DFT results

YAuGe (P63mc) was studied in GGA-PBEsol, where its cell volume per atom equals 20 Å³/atom. Experiment gives YAuGe (P63mc) a volume of 20.52 Å³/atom (diffraction).
Within revPBE+D3, orthorhombic cesium lead bromide is found to have a cell volume per atom of 41 Å³/atom. In the lab, CsPbBr3 (Pnma) shows a volume of 39.83 Å³/atom (diffraction).
Within RPBE, zircon (ZrSiO$_4$) is found to have a cell volume per atom of 11 Å³/atom. Measurements on it find a volume of 10.99 Å³/atom (diffraction).
Within revTPSS, 1T-titanium disulfide (#164) is found to have a cell volume per atom of 20 Å³/atom. Measurements on it find a volume of 19.14 Å³/atom (diffraction).
Within vdW-DF3-opt2, ThCr2Si2-type LaPd$_2$As$_2$ is found to have a cell volume per atom of 19 Å³/atom.
Within BEEF-vdW, O'3-NaNiO2 (C2/m) is found to have a cell volume per atom of 10 Å³/atom. Experiment gives it a volume of 9.98 Å³/atom (diffraction).
Within LAK, monoclinic CuF2 (P21/c) is found to have a cell volume per atom of 12 Å³/atom. As measured, it has a volume of 11.57 Å³/atom (diffraction).
Within MACE-MPA-0 (a learned potential that was trained on PBE), at its own relaxed structure and not DFT's, tetragonal cerium dicarbide (#139) is found to have a cell volume per atom of 15 Å³/atom. Experimentally, it has a volume of 16.21 Å³/atom (diffraction).
WB4 (P63/mmc) was studied in r²SCAN, where its cell volume per atom equals 8 Å³/atom.
α-phosphorus sesquisulfide was studied in GGA-PBE, where its cell volume per atom equals 35 Å³/atom. Measurements on it find a volume of 24.29 Å³/atom (diffraction).
Within r²SCAN, CsCl-type GdRh is found to have a cell volume per atom of 20 Å³/atom. In experiments on GdRh (Pm-3m), the volume is 20.27 Å³/atom (diffraction).
Within r2SCAN+rVV10, at 300 K with vibrations, rhombohedral germanium telluride is found to have a cell volume per atom of 28 Å³/atom. As measured, GeTe (Fm-3m) has a volume of 26.81 Å³/atom (diffraction).
Within PBE0, 1T-vanadium(II) chloride is found to have a cell volume per atom of 25 Å³/atom.
Within GGA-PBE, CdI2-type magnesium iodide (#164) is found to have a cell volume per atom of 40 Å³/atom. In the lab, it shows a volume of 34.18 Å³/atom (150 K, diffraction).
Within r²SCAN, tellurobismuthite (bismuth telluride) is found to have a cell volume per atom of 37 Å³/atom. As measured, Bi2Te3 (R-3m) has a volume of 33.95 Å³/atom (diffraction).
Within r2SCAN0, TaCl3 (C2/m) is found to have a cell volume per atom of 24 Å³/atom. As measured, TaCl3 (Fd-3m) has a volume of 41.17 Å³/atom (diffraction).